DFT results

Calculations on NaSiBO4 (space group #33) (non-spin-polarized) with DFT (r2SCAN) yield a cell volume per atom of 11 Å³ per atom. In experiments on NaSiBO4 (P63), the volume is 10.25 Å³/atom (diffraction).
Calculations on PrIn4Te5 (space group #166) with DFT (r2SCAN) (remark: 4f moments left out) yield a magnetization M of 0.0 μB per atom.
Calculations on Be2ScF7 (space group #5) with DFT (r2SCAN) yield a magnetization M of 0.0 μB per atom.
Calculations on Eu2CoSi3 (space group #69) with DFT (PBE) yield a magnetization M of 2.1 μB per atom.
Calculations on bracewellite (CrO(OH)) with DFT (PBE) yield a largest atomic magnetic moment of 2.30 μ_B, a μ_0M_s of 0.00 T and a lowest energy among non-FM spin configurations, referenced to FM of -20 meV per magnetic atom.
Calculations on Nd2Zn4Sb2As3 (space group #166) with DFT (r2SCAN) yield a cell volume per atom of 25 Å³ per atom.
With DFT (r2SCAN), we obtain for GdOF (space group R-3m) a volumetric mass density of 7.70 g cm⁻³, a formation energy ΔE_cp relative to the most competing phases of -43 meV atom⁻¹ and a cohesive energy of 6.69 eV per atom. As measured, GdOF (phase not stated) has a density of 7.67 g/cm³.
With DFT (r2SCAN), we obtain for GdPd5Cd4 (space group #83) an enthalpy of formation of -0.5 eV per atom.
Calculations on Hg2O (space group P2/c) with r2SCAN+rVV10 yield a magnetization M of 0.0 μB per atom.
With PBE+U, we obtain for MnSnO4 (space group #13) a cell volume per atom of 11 Å³ per atom.
With DFT (r2SCAN), we obtain for AuO (space group #14) a bulk modulus K of 90 GPa.
With DFT (r2SCAN), we obtain for Ba2GeSe4 (space group #11) a rigidity modulus of 14 GPa and a Young modulus of 36 GPa.
Calculations on MoS3 (space group #204) with DFT (PBE) yield a calculated energy band gap of 0.0 eV.
Calculations on Na2CoTiO4 (space group #74) with DFT (r2SCAN) yield a calculated energy band gap of 1.1 eV.
Calculations on Ce2UO5 (space group R-3m) with PBEsol+U yield an electronic dielectric constant of 5.19, a lowest zone-centre optical mode frequency of 83 cm-1 and a frequency of the highest optical mode at the Γ point (LO–TO splitting included) of 551 cm-1.
Calculations on Co2O(SO4) (space group #141) (bands: r2scan) with constrained RPA (on r2SCAN's bands without spin) yield a cRPA Hubbard U for the frontier d bands of 6.4 eV, an on-site exchange interaction J of the frontier d bands in the constrained random-phase approximation of 0.62 eV, a U/W for the frontier d manifold in the constrained random-phase approximation of 1.79 and an energy needed to transfer an electron from one ion to another, normalized by its orbitals' broadening from hopping of 4.64.
With r2SCAN+U, we obtain for CrHfF6 (space group #139) a volumetric mass density of 4.14 g cm⁻³ and a formation energy ΔE_cp relative to the most competing phases of 34 meV atom⁻¹.
With r2SCAN+rVV10, we obtain for RbInBr4 (space group #88) a volumetric mass density of 3.93 g cm⁻³, a formation energy ΔE_cp relative to the most competing phases of 20 meV atom⁻¹ and a cohesive energy of 2.92 eV per atom.
With DFT (r2SCAN), we obtain for Cs2PbSnI6 (space group #225) a volumetric mass density of 4.53 g cm⁻³, a formation energy ΔE_cp relative to the most competing phases of 29 meV atom⁻¹ and a cohesive energy of 2.61 eV per atom.
With DFT (r2SCAN), we obtain for KTaF6 (space group #132) a volumetric mass density of 4.14 g cm⁻³, a formation energy ΔE_cp relative to the most competing phases of -42 meV atom⁻¹ and a cohesive energy of 5.27 eV per atom.
With r2SCAN+U+rVV10, we obtain for CoN2O2F4 (space group #2) an enthalpy of formation of -1.1 eV per atom.
Calculations on Li2MgNi3O6 (space group C2/m) with DFT (r2SCAN) yield a cell volume per atom of 9 Å³ per atom.
With DFT (PBE), we obtain for SrPdSb (space group #62) an enthalpy of formation of -0.9 eV per atom.
Calculations on A15 Ti3Hg (space group Pm-3n) with DFT (PBE) yield a cell volume per atom of 18 Å³ per atom. Measurements on it find a volume of 17.44 Å³/atom (diffraction).
With DFT (r2SCAN), we obtain for LiLuO2 (space group #29) a volumetric mass density of 8.02 g cm⁻³, a formation energy ΔE_cp relative to the most competing phases of 88 meV atom⁻¹ and a cohesive energy of 5.99 eV per atom.
With DFT (r2SCAN), we obtain for P4S14 (space group P-1) an enthalpy of formation of -0.1 eV per atom.
With DFT (r2SCAN), we obtain for Cu2FeO3 (space group #36) a cell volume per atom of 11 Å³ per atom.
Calculations on V5B4S4 (space group #12) with DFT (PBE) yield an enthalpy of formation of -0.9 eV per atom.
With DFT (r2SCAN), we obtain for TiFeCo2 (space group #123) a cell volume per atom of 12 Å³ per atom.
With DFT (PBE), we obtain for Ta2WIr3Ge3 (space group #44) a volumetric mass density of 13.74 g cm⁻³, a cohesive energy of 6.81 eV per atom and a N(E_F) of 0.65 per eV per atom.
Calculations on Na2AuO2 (space group #72) with HSE06+D3 yield a magnetization M of 0.0 μB per atom.
With r2SCAN+U, we obtain for ScCr2ZrF12 (space group P1) a rigidity modulus of 21.7 GPa and a Young modulus of 43 GPa.